First-principles data

We ran r2SCAN on VCr [Pm-3m] and found that its ΔEf is 0.03 eV/atom.
We ran r2SCAN on CoNi2Cu2 [R-3m] and found that its theoretical density is 9.25 g cm⁻³, its cohesion energy is 4.34 eV/atom and its Fermi-level density of states is 0.762 per eV per atom.
When trirutile Al2TeO6 is calculated with r2SCAN, the ΔEf is -2.38 eV/atom.
When NaMgAlF6 [P312] is calculated with r2SCAN, the magnetic moment is 0.00 μB/atom.
When the (001) surface of BaCaSi [P4/nmm] is calculated with PBE, the specific surface energy is 0.41 J/m2.
When BaCu2SnSe4 [Ama2] is calculated with r2SCAN, the atomic volume is 26.7 Å3/atom. As measured, it has a volume of 26.37 Å³/atom (298 K, diffraction).
When GdYAc2O6 [P2_1/c] is calculated with r2SCAN, the theoretical density is 8.13 g cm⁻³, the energy above the convex hull of competing phases is 5 meV atom⁻¹ and the cohesion energy is 6.92 eV/atom.
When LaTaO4 [C2/c] is calculated with r2SCAN, the atomic volume is 13.8 Å3/atom. Experiment gives LaTaO4 (Cmc21) a volume of 13.70 Å³/atom (diffraction).